Relaxed structures from a DFT study of Si on O's site in MgAl2O4 (Fd-3m)

They can include metastable forms and reference structures, such as a clean host or a free molecule. Learned potentials proposed many of the starting structures, and made any amorphous part.

A periodic cell (Al52Mg26O103Si, charge +5, atomic moments summing to 0.3 μB), relaxed in r2SCAN with forces of up to 0.16 eV/Å left:
182
Lattice="12.1271 4.0424 0 4.0424 0 12.1271 0 -12.1271 4.0424" pbc="T T T"
O 2.005 0.149 0.192
Mg 9.103 0.978 1.043
O 1.895 -2.172 1.897
O 10.032 -2.208 1.949
O 12.22 0.063 1.883
Al 2.029 -4.097 2.017
Al 8.095 -2.071 2.047
Al 6.1 -0.047 2.046
O 4.157 0.111 1.953
Al 12.154 1.885 2.049
O 3.909 -4.193 2.126
O 6.184 -1.946 2.136
O 8.002 -0.154 2.137
O 10.308 2.197 2.084
Mg 7.027 -5.091 3.024
Mg 11.132 -1.071 3.047
Mg 3.037 -1.051 3.054
O 6.147 -8.253 3.932
O 3.895 -5.991 3.939
O 2.102 -4.138 3.921
O 7.99 -1.946 3.937
O 6.196 -0.14 3.936
O 12.065 2.191 3.868
Al 8.006 -8.158 4.015
Al 2.03 -5.962 4.046
O 10.255 -4.262 3.991
Al 4.058 -4.051 4.037
Al 6.074 -2.053 4.049
Al 8.107 -0.029 4.032
Al 10.131 2.011 4.048
O 10.129 -8.028 4.132
O 8.147 -6.256 4.134
Al 9.942 -6.089 4.062
Al 12.079 -4.073 4.096
O 4.157 -2.163 4.148
O 12.298 -2.238 4.14
O 10.041 0.106 4.119
O 8.245 1.902 4.125
O 4.141 -10.226 4.207
O 12.353 -6.082 4.218
O 5.95 -3.968 4.154
O 1.929 0.117 4.168
Mg 5.039 -7.106 5.048
Mg 9.064 -3.08 5.059
Mg 5.059 0.95 5.056
Mg 13.102 1.011 5.058
Si 1.251 -10.922 5.292
O 8.179 -8.024 5.916
O 1.936 -6.227 5.909
O 9.978 -6.215 5.928
O 4.141 -3.966 5.941
O 12.33 -4.011 5.941
O 8.217 0.084 5.925
O 10.023 1.893 5.924
O 6.002 -10.245 5.963
O 12.301 -7.913 6.043
O 5.948 -2.17 5.956
Al 10.108 -0.039 6.041
Al 4.17 -10.119 6.114
Al 9.993 -8.085 6.095
Al 8.023 -6.091 6.086
Al 6.049 -4.074 6.069
Al 4.043 -2.07 6.054
Al 12.108 -2.052 6.071
O 10.222 -1.982 6.14
O 12.01 -0.18 6.131
Al 8.104 1.989 6.05
Al 14.141 3.997 6.102
O 2.147 -9.998 6.208
O 3.904 -8.233 6.188
Al 2.056 -8.013 6.242
O 6.15 -5.997 6.181
O 7.963 -4.202 6.176
O 2.12 -1.945 6.157
O 3.919 -0.159 6.176
Mg 7.087 -1.046 7.031
Mg 7.083 -9.121 7.1
Mg 3.062 -5.089 7.067
Mg 11.089 -5.079 7.105
O 10.288 -8.162 7.918
O 12 -1.999 7.946
O 10.19 -0.18 7.943
O 3.929 -10.021 7.989
O 2.137 -8.234 8.043
O 7.969 -6.002 7.979
O 6.165 -4.191 7.986
O 3.902 -1.971 7.995
Al 4.01 -0.089 8.042
Al 14.086 1.912 8.012
O 14.247 3.86 8.011
Al 4.077 -8.114 8.139
Al 6.054 -6.097 8.1
Al 8.062 -4.074 8.104
Al 10.078 -2.068 8.084
Al 12.089 -0.081 8.058
O 13.99 -0.008 8.139
O 12.168 1.819 8.136
Al 12.167 -8.053 8.153
O 5.954 -8.012 8.2
O 4.139 -6.222 8.207
O 12.272 -6.164 8.22
O 9.966 -3.965 8.217
O 8.158 -2.144 8.222
O 5.918 0.042 8.178
Al 2.054 -10.121 8.251
Mg 9.101 -7.103 9.111
Mg 5.063 -3.07 9.108
Mg 13.095 -3.065 9.14
Mg 9.092 0.94 9.088
O 13.881 1.714 9.846
O 4.163 -8.026 10.015
O 12.234 -7.996 10.014
O 5.941 -6.216 10.004
O 8.159 -3.939 10.031
O 9.965 -2.158 10.022
Al 6.092 -0.027 9.991
O 12.169 -0.008 9.964
Al 12.037 1.913 10.045
Al 6.076 -8.124 10.111
O 14.036 -6.217 10.075
Al 4.042 -6.12 10.112
Al 10.087 -4.073 10.14
Al 8.086 -2.045 10.128
Al 14.08 -0.137 10.055
O 4.122 0.034 10.131
O 6.183 -10.045 10.197
O 7.982 -8.237 10.22
Al 12.108 -6.082 10.163
O 10.207 -5.984 10.239
O 3.903 -4.176 10.226
O 14.256 -1.986 10.244
O 10.18 2.073 10.227
O 12.005 -4.188 10.26
O 6.124 -1.865 10.312
O 7.912 -0.1 10.3
Mg 14.883 2.647 10.937
Mg 3.044 -9.122 11.134
Mg 11.091 -9.114 11.125
Mg 7.073 -5.12 11.116
Mg 11.112 -1.085 11.16
O 7.97 -10.061 12.015
O 6.158 -8.262 12.024
O 3.924 -6.022 12.034
O 14.255 -0.129 12.013
O 12.046 2.082 11.997
Al 6.079 -10.154 12.071
Al 8.077 -8.133 12.129
Al 10.084 -6.102 12.15
O 12.005 -5.993 12.061
Al 4.011 -4.161 12.111
O 10.2 -4.186 12.05
O 7.91 -1.874 12.077
Al 10.121 1.977 12.131
Mg 16.135 4.009 12.08
O 4.139 -10.306 12.229
Al 12.116 -4.094 12.165
O 5.909 -3.987 12.225
Al 6.087 -2.166 12.156
Al 14.144 -2.087 12.153
O 4.139 -2.013 12.236
Al 8.138 0.004 12.189
O 9.976 -8.017 12.254
O 8.171 -6.222 12.254
O 14.064 -4.009 12.294
O 12.258 -2.192 12.276
O 10 0.079 12.26
Mg 5.057 -7.137 13.153
Mg 13.136 -7.114 13.158
Mg 9.086 -3.054 13.157
O 5.934 -10.287 14.028
Al 4.069 -10.139 14.035
O 8.165 -8.021 14.049
Al 10.081 -8.132 14.142
O 9.97 -6.23 14.057
Al 8.077 -6.113 14.148
O 12.266 -4.001 14.087
Al 14.147 -4.09 14.167
O 12.019 -8.266 14.257
O 6.146 -6.001 14.288
O 4.001 -8.312 14.362
O 14.347 -6.04 14.357
Mg 7.092 -9.166 15.133

A periodic cell (Al24Mg12O47Si, charge +4), relaxed in r2SCAN with forces of up to 0.32 eV/Å left:
84
Lattice="-8.0847 -4.0424 4.0424 -4.0424 4.0424 8.0847 -4.0424 8.0847 -4.0424" pbc="T T T"
Al -3.99 6.031 -1.981
O -5.872 6.268 -1.908
O -4.103 6.249 -0.116
O -5.871 8.039 -0.14
Al -2.066 2.074 -0.003
Al -8.054 4.107 -0.009
Al -6.006 6.111 0.012
O -3.924 1.874 0.13
O -10.079 4.152 0.086
O -7.916 6.017 0.149
O -6.197 4.182 0.202
Mg -7.093 1.032 1.021
Mg -7.05 9.144 1.021
Si -10.194 4.912 1.671
O -3.991 0.091 1.91
O -10.214 1.875 1.906
O -2.147 1.871 1.927
O -8.494 4.314 1.926
Al -4.05 2.014 2.037
Al -5.875 4.056 2.046
O -6.135 5.935 1.954
O -8.231 -0.103 2.1
Al -2.197 0.021 2.066
O -5.978 2.181 2.116
O -4.081 3.919 2.141
O -11.696 4.096 2.098
Al -7.925 6.182 2.051
O -8.262 7.987 2.107
Mg -5.102 -1.045 3.041
Mg -5.012 7.088 3.088
Mg -9.164 2.9 3.171
O -8.243 -1.9 3.908
O -10.04 -0.098 3.916
O -5.98 3.94 3.91
O -8.253 6.21 3.89
O -10.033 7.965 3.871
Al -8.109 -0.037 4.036
Al -6.109 1.999 3.997
O -4.187 2.129 3.954
Al -8.122 8.118 4.044
O -6.203 0.07 4.141
Al -4.042 4.025 4.064
Al -12.073 4.114 4.115
O -6.24 8.204 4.114
Mg -8.021 -3.765 4.174
O -7.994 1.859 4.15
O -10.172 4.23 4.2
O -11.985 6.008 4.216
O -7.987 10.163 4.165
Al -10.101 6.132 4.258
Mg -7.114 5.062 5.036
Mg -11.093 1.028 5.07
Mg -11.109 9.13 5.071
O -8.006 0.068 5.946
O -6.272 1.869 5.87
O -8.035 8.218 5.927
Al -6.139 0.063 6.01
O -12.02 4.199 6.001
Al -8.141 2.001 6.057
Al -10.104 4.064 6.139
O -3.952 4.139 6.097
O -10.224 6.005 6.071
Al -12.136 6.105 6.13
Al -6.083 8.057 6.058
O -10.012 2.156 6.183
O -8.192 3.938 6.196
O -5.998 6.177 6.157
O -12.261 8.046 6.236
O -14.055 6.264 6.257
Mg -5.241 2.885 6.921
Mg -9.1 -1.041 7.071
Mg -9.067 7.1 7.159
O -8.189 2.133 7.976
O -10.024 3.929 8.003
O -12.283 6.273 8.042
Al -10.12 2.02 8.091
Al -8.136 4.032 8.085
Al -14.134 6.013 8.117
O -10.235 0.084 8.204
O -12.036 1.865 8.214
O -6.03 4.134 8.244
Al -10.095 0.046 10.036
O -10.243 1.898 9.987
Al -12.158 2.073 10.077

A periodic cell (Al24Mg12O47Si, charge +3, atomic moments summing to 0.5 μB), relaxed in r2SCAN with forces of up to 0.17 eV/Å left:
84
Lattice="-8.0847 -4.0424 4.0424 -4.0424 4.0424 8.0847 -4.0424 8.0847 -4.0424" pbc="T T T"
Al -2.03 4.051 -2.023
Al -4.05 6.077 -1.974
Al -6.091 8.1 -1.958
O -5.948 6.17 -1.882
O -4.115 6.2 -0.081
O -5.93 8.007 -0.053
Al -2.044 2.085 -0.002
Al -7.967 4.096 -0.039
Al -5.989 6.105 0.006
O -3.904 1.904 0.122
O -10.005 4.182 0.051
O -7.872 6.014 0.123
O -6.144 4.173 0.2
Mg -12.012 4.361 0.279
Mg -7.055 1.045 1.023
Mg -7.023 9.189 1.026
Si -9.9 5.046 1.584
O -3.908 0.112 1.907
O -10.237 1.926 1.904
O -2.124 1.912 1.923
O -8.268 4.311 1.898
Al -4.004 2.02 2.038
O -6.084 5.953 1.959
Al -7.847 6.261 2.026
O -8.209 -0.078 2.1
O -5.944 2.19 2.125
Al -5.886 4.071 2.051
O -8.204 8.054 2.122
O -12.277 3.935 2.157
O -4.073 3.935 2.152
Mg -5.027 -1.007 3.029
Mg -9.161 2.97 3.127
Mg -4.984 7.109 3.09
O -10.022 7.942 3.842
O -8.212 -1.875 3.909
O -10.013 -0.078 3.914
O -5.95 3.962 3.924
O -8.235 6.217 3.873
Al -8.084 -0.004 4.025
Al -6.085 2.03 3.997
O -4.162 2.159 3.961
Al -8.108 8.148 4.042
O -6.166 0.107 4.118
O -7.983 1.901 4.134
Al -12.109 4.088 4.07
Al -4.01 4.051 4.058
O -6.212 8.221 4.126
O -7.978 10.161 4.146
O -10.193 4.204 4.231
O -11.982 5.998 4.199
Al -10.097 6.101 4.239
Mg -7.092 5.085 5.037
Mg -11.1 9.11 5.04
Mg -11.078 1.033 5.077
O -7.963 0.089 5.929
O -6.238 1.899 5.873
O -8.013 8.233 5.916
Al -6.083 0.084 5.99
Al -8.114 2.028 6.046
O -12.009 4.214 6.003
Al -10.094 4.064 6.134
O -3.905 4.177 6.098
O -10.206 6.014 6.058
Al -12.124 6.1 6.116
O -9.989 2.156 6.194
O -8.173 3.955 6.186
O -5.972 6.205 6.154
O -12.228 8.033 6.217
O -14.037 6.286 6.265
Mg -5.187 2.941 6.91
Mg -9.064 -1.02 7.057
Mg -9.041 7.114 7.138
O -8.159 2.145 7.963
O -9.983 3.947 8.004
O -12.255 6.271 8.039
Al -10.08 2.042 8.096
Al -8.068 4.05 8.09
Al -14.121 6.032 8.124
O -10.198 0.104 8.21
O -11.999 1.891 8.22
O -6.037 4.165 8.196
O -10.196 1.933 9.991
Al -10.065 0.073 10.055
Al -12.126 2.086 10.089

A periodic cell (Al24Mg12O47Si, charge +3, atomic moments summing to 0.6 μB), relaxed in r2SCAN with forces of up to 0.18 eV/Å left:
84
Lattice="-8.0847 -4.0424 4.0424 -4.0424 4.0424 8.0847 -4.0424 8.0847 -4.0424" pbc="T T T"
Al -4.036 6.01 -1.985
Al -6.087 8.041 -1.989
O -5.947 6.141 -1.885
O -9.941 3.9 -0.122
O -4.12 6.145 -0.091
O -5.907 7.966 -0.098
Al -2.053 2.026 -0.012
Al -6.026 6.042 0.013
O -3.93 1.879 0.126
Al -8.073 4.058 0.056
O -6.162 4.146 0.15
O -7.954 5.961 0.169
Mg -11.742 4.332 0.302
Mg -7.036 0.986 1.043
Mg -7.023 9.075 1.016
O -3.93 0.066 1.913
O -10.218 1.886 1.919
O -2.144 1.864 1.914
O -6.085 5.947 1.936
Al -10.096 -0.007 2.029
Al -4.047 1.987 2.046
Al -6.025 4.021 2.044
O -7.954 4.178 1.963
Al -7.909 6.054 2.038
Al -9.989 8.2 2.022
O -8.192 -0.113 2.121
O -12.237 3.858 2.133
Si -11.21 6.084 2.07
O -8.179 7.946 2.123
O -5.948 2.113 2.157
O -4.124 3.894 2.168
Mg -9.099 3.02 3.029
Mg -4.996 7.102 3.037
Mg -5.05 -1.052 3.062
O -11.869 5.94 3.759
O -8.214 -1.931 3.881
O -8.175 6.18 3.895
O -9.943 7.987 3.921
O -9.985 -0.132 3.956
Al -8.078 -0.043 3.992
Al -6.077 1.996 4.015
O -4.152 2.107 3.988
O -5.953 3.896 3.974
Al -12.087 3.977 4.029
Al -8.039 8.113 4.046
Al -4.061 4.023 4.076
O -6.169 8.208 4.133
O -7.96 10.091 4.13
O -6.159 0.095 4.171
O -8.02 1.836 4.207
O -10.166 4.182 4.184
Al -9.962 6.092 4.22
Mg -7.049 5.069 5.042
Mg -11.114 0.978 5.07
Mg -11.106 9.093 5.06
O -6.284 1.871 5.936
O -12.004 4.225 5.909
O -7.975 8.181 5.929
O -7.861 -0.327 5.953
Al -8.124 2.156 6.047
O -10.234 5.99 5.996
Al -10.108 4.042 6.089
O -3.922 4.14 6.088
O -13.963 6.158 6.15
Al -14.093 8.084 6.072
O -9.986 2.109 6.18
O -8.193 3.984 6.179
Al -12.096 6.073 6.234
O -5.962 6.182 6.165
O -12.194 7.946 6.173
Mg -5.178 2.935 6.965
Mg -9.314 -0.997 7.127
Mg -9.068 7.093 7.125
O -8.177 2.107 7.934
O -10.001 3.915 7.969
Al -10.108 2.021 8.109
Al -8.087 4.037 8.107
Al -14.095 6.046 8.11
O -12.206 6.168 8.052
O -12.027 1.886 8.211
O -6.086 4.131 8.201
O -10.255 0.124 8.255
O -10.206 1.905 9.997
Al -12.13 2.038 10.076

A periodic cell (Al24Mg12O47Si, charge +5, atomic moments summing to 0.4 μB), relaxed in r2SCAN with forces of up to 0.21 eV/Å left:
84
Lattice="-8.0847 -4.0424 4.0424 -4.0424 4.0424 8.0847 -4.0424 8.0847 -4.0424" pbc="T T T"
Al -4.045 6.093 -2.053
O -5.881 6.254 -1.923
O -5.865 8.03 -0.157
Al -8.005 4.117 -0.057
O -4.006 6.245 -0.143
Al -2.067 2.101 0.003
Al -6.002 6.105 -0.009
O -3.922 1.921 0.116
O -6.148 4.19 0.145
O -7.906 6.013 0.111
O -9.98 4.021 0.183
Mg -7.111 1.075 1.035
Mg -7.048 9.136 0.98
O -3.949 0.109 1.896
O -2.149 1.934 1.914
O -10.129 2.271 1.925
O -8.201 4.24 1.901
O -6.107 5.963 1.916
Al -2.127 0.053 2.03
Si -9.943 4.051 1.995
Al -7.918 6.156 1.991
O -8.243 -0.065 2.094
Al -4.074 2.016 2.05
O -5.98 2.154 2.135
O -11.892 4.008 2.079
Al -6.039 4.026 2.064
O -8.234 7.986 2.084
O -4.199 3.882 2.188
Mg -5.069 -1.014 3.041
Mg -4.993 7.129 3.037
O -10.122 4.208 3.777
O -8.221 6.229 3.849
O -8.278 -1.791 3.895
O -10.046 0.096 3.889
Mg -9.746 2.238 3.861
O -5.975 3.958 3.948
O -9.995 7.99 3.857
Al -8.036 0.011 4.038
Al -6.099 2.049 4.007
O -4.183 2.145 3.974
Al -12.11 4.139 4.023
Al -8.072 8.147 4.002
Al -4.074 4.044 4.054
O -11.933 6.007 4.142
Al -10.06 6.146 4.142
O -6.157 8.277 4.149
O -7.928 10.125 4.133
O -6.161 0.1 4.163
O -7.947 1.898 4.163
Mg -7.838 -3.552 4.252
Mg -7.132 5.056 5.018
Mg -11.107 9.16 5.031
Mg -11.28 0.935 5.192
O -6.218 1.953 5.91
O -11.934 4.195 5.896
O -10.156 5.962 5.95
O -7.93 8.286 5.915
O -7.953 0.115 5.956
Al -6.081 0.165 6.016
O -10.004 2.205 6.002
Al -6.059 8.002 6.022
Al -8.073 2.043 6.068
O -3.887 4.2 6.115
Al -12.1 6.121 6.052
O -8.217 3.97 6.198
Al -10.088 4.101 6.226
O -6.006 6.186 6.164
O -14.022 6.265 6.173
O -12.245 8.051 6.178
Mg -9.069 -1.007 7.041
Mg -5.139 2.966 6.958
Mg -9.046 7.12 7.087
O -8.215 2.159 7.948
O -12.219 6.25 7.938
O -10.031 3.934 8.023
Al -14.086 6.074 8.028
O -10.236 0.133 8.142
Al -10.113 2.042 8.108
Al -8.103 4.068 8.094
O -12.02 1.906 8.192
O -6.005 4.186 8.23
Al -10.068 0.052 9.965
O -10.219 1.916 9.996
Al -12.139 2.103 10.066

A periodic cell (Al52Mg26O103Si, charge +5, atomic moments summing to 0.4 μB), relaxed in r2SCAN:
182
Lattice="12.1271 4.0424 0 4.0424 0 12.1271 0 -12.1271 4.0424" pbc="T T T"
Mg 9.124 1.024 1.013
O 10.009 -2.118 1.889
O 3.847 0.159 1.912
O 12.306 0.169 1.909
Al 2.053 -4.155 1.999
Al 8.109 -2.033 2.013
O 1.983 -1.805 1.956
Si 2.128 -0.022 2.002
Al 6.186 -0.029 2.036
Al 12.115 2.005 2.017
O 3.922 -4.157 2.128
O 6.186 -1.894 2.118
O 8.03 -0.103 2.126
O 10.283 2.187 2.125
Mg 7.097 -5.066 3.015
Mg 11.12 -1.007 3.005
O 1.974 0.113 3.794
O 6.158 -8.215 3.942
O 3.894 -5.928 3.945
O 12.002 -5.867 3.901
O 10.204 -4.114 3.924
O 2.132 -3.962 3.899
O 7.987 -1.895 3.918
Mg 2.426 -1.833 3.882
O 6.187 -0.097 3.906
O 12.16 2.169 3.911
Al 8.045 -8.093 4.018
Al 2.006 -6.052 4.042
Al 10.087 -5.988 4.029
Al 4.13 -4.065 4.047
Al 12.117 -4.013 4.032
Al 6.093 -2.018 4.035
Al 8.112 0.002 4.037
O 8.222 -6.216 4.13
O 5.999 -3.948 4.15
O 10.04 0.136 4.145
O 8.225 1.927 4.127
Al 10.105 2.019 4.055
Mg 0.199 -11.704 4.24
O 4.157 -10.215 4.168
O 1.907 -7.958 4.179
O 10.203 -7.977 4.172
O 4.234 -2.155 4.184
O 12.241 -2.088 4.161
Mg 5.029 -7.074 5.036
Mg 9.065 -3.031 5.049
Mg 5.021 0.98 5.013
Mg 12.957 0.879 5.173
O 8.19 -8.004 5.911
O 10 -6.192 5.948
O 1.891 -6.074 5.944
O 8.193 0.13 5.932
O 10.017 1.927 5.934
O 5.961 -10.269 5.972
Al 4.158 -10.076 6.043
Al 1.994 -7.886 6.047
O 4.181 -3.934 5.959
O 12.253 -3.921 5.952
O 5.998 -2.137 5.967
O 2.128 -1.894 6.007
O 3.839 -8.248 6.121
O 12.329 -8.159 6.13
Al 10.011 -8.063 6.064
Al 8.071 -6.063 6.057
Al 6.093 -4.058 6.063
Al 4.136 -2.04 6.092
Al 12.051 -2.03 6.083
Al 10.058 -0.013 6.092
O 6.169 -5.978 6.156
O 7.983 -4.178 6.174
O 10.164 -1.931 6.187
O 11.922 -0.17 6.243
O 3.903 -0.121 6.181
Mg 7.078 -9.102 7.076
Mg 11.125 -5.055 7.065
Mg 3.059 -5.024 7.081
Mg 7.111 -1.008 7.058
O 3.865 -10.011 7.897
O 2.082 -8.248 7.888
O 10.281 -8.178 7.924
O 7.968 -5.99 7.96
O 6.175 -4.176 7.97
O 3.898 -1.929 7.976
O 11.982 -1.944 7.99
O 10.159 -0.13 8.001
Al 4.035 -8.08 8.076
Al 12.117 -8.044 8.082
Al 6.061 -6.08 8.068
Al 8.082 -4.067 8.091
Al 10.077 -2.044 8.099
Al 4.036 -0.017 8.084
Al 12.067 -0.041 8.119
Al 14.112 1.956 8.08
Al 2.031 -10.074 8.194
O 5.919 -8.001 8.157
O 4.13 -6.199 8.169
O 12.296 -6.183 8.181
O 9.983 -3.957 8.207
O 8.168 -2.14 8.22
O 5.919 0.085 8.163
O 14.003 0.087 8.158
O 12.214 1.887 8.153
Mg 9.091 -7.084 9.088
Mg 5.084 -3.035 9.077
Mg 13.125 -3.036 9.095
Mg 9.069 1.026 9.091
O 12.314 -7.998 9.948
O 13.968 1.834 9.941
O 4.116 -7.995 9.963
O 5.935 -6.191 9.978
O 14.081 -6.238 10
O 8.172 -3.941 10.009
O 9.974 -2.141 10.015
Al 6.084 0.023 9.979
O 12.206 0.082 9.998
Al 8.073 -10.096 10.088
Al 6.047 -8.099 10.082
Al 4.041 -6.069 10.09
Al 12.107 -6.058 10.124
Al 10.097 -4.057 10.111
Al 8.095 -2.04 10.104
Al 14.123 -0.042 10.085
Al 12.088 1.99 10.081
O 6.144 -10.009 10.183
O 7.96 -8.202 10.197
O 10.224 -5.984 10.209
O 12.03 -4.177 10.209
O 3.942 -4.125 10.207
O 14.265 -1.913 10.205
O 6.151 -1.847 10.243
O 7.92 -0.073 10.25
O 4.18 0.103 10.163
O 10.205 2.112 10.225
Al 14.156 -8.083 10.271
Mg 15.056 2.855 10.996
Mg 3.042 -9.094 11.139
Mg 11.109 -9.075 11.111
Mg 7.066 -5.082 11.108
Mg 11.1 -1.032 11.132
O 7.951 -10.007 11.995
O 6.149 -8.208 11.993
O 12.024 -5.977 12.007
O 3.951 -5.931 12.006
O 10.214 -4.165 12.016
O 7.961 -1.875 12.018
O 14.285 -0.079 12.009
O 12.032 2.127 12.015
Al 6.051 -10.096 12.086
O 14.247 -8.25 12.082
Al 8.069 -8.093 12.119
Al 10.097 -6.072 12.131
Al 4.042 -4.053 12.1
Al 12.129 -4.042 12.123
Al 6.105 -2.051 12.084
Al 14.15 -2.024 12.119
Al 8.123 0.02 12.096
Al 10.123 2.016 12.114
O 9.985 -7.985 12.243
O 8.177 -6.186 12.247
O 14.044 -3.929 12.226
O 12.247 -2.129 12.229
O 4.125 -10.262 12.255
O 5.977 -3.884 12.274
O 4.197 -2.026 12.252
O 6.142 -0.072 12.316
O 9.968 0.092 12.293
Mg 5.056 -7.075 13.113
Mg 9.095 -3.021 13.143
Mg 13.118 -7.063 13.169
O 5.945 -10.229 14.02
O 8.176 -7.991 14.047
O 9.993 -6.191 14.049
O 12.243 -3.933 14.027
Al 4.032 -10.028 14.121
Al 10.086 -8.097 14.144
Al 8.1 -6.09 14.148
Al 14.146 -4.018 14.133
O 3.932 -8.157 14.239
O 14.256 -5.937 14.249
O 12.023 -8.222 14.266
O 6.156 -5.967 14.283
Mg 7.042 -9.107 15.175

A periodic cell (Al24Mg12O47Si, charge +5, atomic moments summing to 0.4 μB), relaxed in r2SCAN with forces of up to 0.26 eV/Å left:
84
Lattice="-8.0847 -4.0424 4.0424 -4.0424 4.0424 8.0847 -4.0424 8.0847 -4.0424" pbc="T T T"
Al -3.987 5.946 -2.031
O -5.844 6.209 -1.95
Al -6.066 8.062 -1.995
O -4.052 6.207 -0.185
O -9.888 3.907 -0.13
O -5.846 7.992 -0.142
Al -2.048 2.045 -0.012
Al -8.031 4.074 0.029
Al -5.974 6.063 -0.028
Mg -11.717 4.15 0.111
O -6.114 4.174 0.115
O -7.892 5.983 0.115
O -3.872 1.936 0.213
Mg -7.02 9.077 0.993
Mg -7.06 0.994 1.065
O -10.203 1.882 1.885
O -1.721 1.919 1.948
O -7.924 4.21 1.924
Si -11.995 5.95 1.886
O -6.024 5.973 1.89
O -3.864 0.176 1.965
Al -6.015 4.055 2.024
O -12.107 4.174 2.027
Al -7.832 6.069 1.983
Al -4.152 2.037 2.078
O -8.237 7.918 2.056
O -8.178 -0.147 2.173
O -5.986 2.15 2.166
O -4.098 3.911 2.168
Mg -9.099 3.069 2.985
Mg -4.975 7.132 3.014
Mg -5.028 -1 3.079
O -11.901 5.965 3.718
O -8.219 6.164 3.816
O -9.984 7.931 3.833
O -9.962 -0.139 3.954
Al -8.087 0.046 4.01
Al -6.109 2.04 4.029
O -4.148 2.145 3.98
O -5.946 3.936 3.976
Al -12.047 4.016 4.048
Al -8.058 8.085 3.986
Al -4.076 4.073 4.078
O -6.18 8.198 4.106
O -7.963 10.12 4.113
O -8.117 -2.002 4.159
O -6.199 0.122 4.155
O -8.048 1.897 4.203
O -10.167 4.204 4.162
Al -10.027 6.074 4.163
Mg -7.055 5.122 5.025
Mg -11.05 9.113 5.04
Mg -11.093 1.016 5.056
O -6.33 1.862 5.929
O -11.986 4.247 5.902
O -7.967 8.142 5.887
O -7.928 -0.312 5.95
Al -6.042 0.086 6.016
O -10.229 6.015 5.958
Al -8.145 2.213 6.052
Al -10.094 4.089 6.09
O -13.956 6.182 6.126
O -12.173 7.968 6.13
Al -14.06 8.132 6.092
O -9.992 2.159 6.204
O -8.176 4.043 6.207
O -3.934 4.18 6.154
Al -12.083 6.092 6.22
O -5.902 6.163 6.219
Mg -5.257 2.949 6.935
Mg -9.054 7.069 7.119
Mg -9.255 -0.795 7.341
O -8.175 2.145 7.962
O -9.976 3.974 7.993
O -12.179 6.173 8.031
Al -10.119 2.094 8.135
Al -8.076 4.074 8.128
Al -14.052 6.032 8.077
O -12.043 1.941 8.222
O -6.083 4.171 8.226
O -10.322 0.224 8.325
O -10.211 1.963 10.041
Al -12.098 2.046 10.054
Al -14.124 4.026 10.095
